Computed values

HfSeTe [P3m1] by r²SCAN+rVV10 → nearest neighbours (Hf–Se) 2.67 Å, nearest neighbours (Hf–Te) 2.88 Å
Au2GaY [P63/mmc] by r²SCAN → plasma frequency 5.00 eV, rms Fermi velocity 6.32 ×10⁵ m/s, resistivity times mean free path 13.8 ×10⁻¹⁶ Ω m², lowest plasma frequency 4.05 eV, highest plasma frequency 5.42 eV, resistivity times mean free path along best axis 12.5 ×10⁻¹⁶ Ω m²
Ge5Si11 [P1] by r²SCAN → shear modulus 65.3 GPa, Young's modulus 158 GPa, Poisson ratio 0.21, density 3.34 g/cm³, hydrostatic bulk modulus 89.2 GPa, universal anisotropy index 0.25
SrPt2In2 [C2/m] by r²SCAN → elastic constant (C44) 34.9 GPa, elastic constant (C55) 29.0 GPa, elastic constant (C66) 22.7 GPa, elastic constant (C15) -7.3 GPa, elastic constant (C25) -1.7 GPa, elastic constant (C35) -22.2 GPa
Ca3IrAg [Fmmm] by r²SCAN → absorption of a small sphere in water (400 to 700 nm) 30 μm²/μm³, absorption of a small sphere in water (700 to 1350 nm) 6.4 μm²/μm³
AgF6LiZn2 [C2/c] by r²SCAN → nearest neighbours (Li–F) 1.84 Å, nearest neighbours (Zn–F) 1.88 Å, nearest neighbours (Ag–F) 2.44 Å
C4H4CdCl2N6 [C2/c] by HSE → calculated band gap 5.46 eV
potassium chlorosulfate (KSO3Cl) [Pnma] by r²SCAN → distance to the next valence band 0.00 eV
Al7Cr [Fm-3m] by r²SCAN → permittivity at 633 nm (ε1) -24, permittivity at 633 nm (ε2) 44
Ba2SbO4 [I4/mmm] by r²SCAN (remark: metallic, and in good metals electrons carry most of the heat) → bulk over shear modulus 2.10, longitudinal sound speed 5.22 km/s, transverse sound speed 2.82 km/s, mean sound speed 3.14 km/s, Debye temperature 362 K, minimum lattice thermal conductivity 0.90 W/(m K)
Ni5Si3 [P63/mcm] by r²SCAN → volume 11.1 Å³/atom
EuNi4B [P6/mmm] by r²SCAN → interband ε2 (0.5 eV) 70, interband ε2 (0.75 eV) 56, interband ε2 (1 eV) 41, interband ε2 (1.25 eV) 32, interband ε2 (1.5 eV) 25, interband ε2 (2 eV) 24
Ti2Ga3Al4 [C2/m] by r²SCAN → volume 15.8 Å³/atom
gallium tantalate (GaTaO4) [I41md] by HSE → calculated band gap 4.05 eV; vs experimental value: GaTaO4 (P2/c): band gap = 4.61 eV (powder, diffuse reflectance)
AgIrO6Sr2 [P-1], Ir-193 Moessbauer spectrometry by r²SCAN → isomer shift against Ir metal (Ir) 0.95 mm/s
Ag2Ga8Pt [C2/m] by r²SCAN → field gradient Vzz (Ag) 7.78 ×10²¹ V/m², field gradient's asymmetry (Ag) 0.34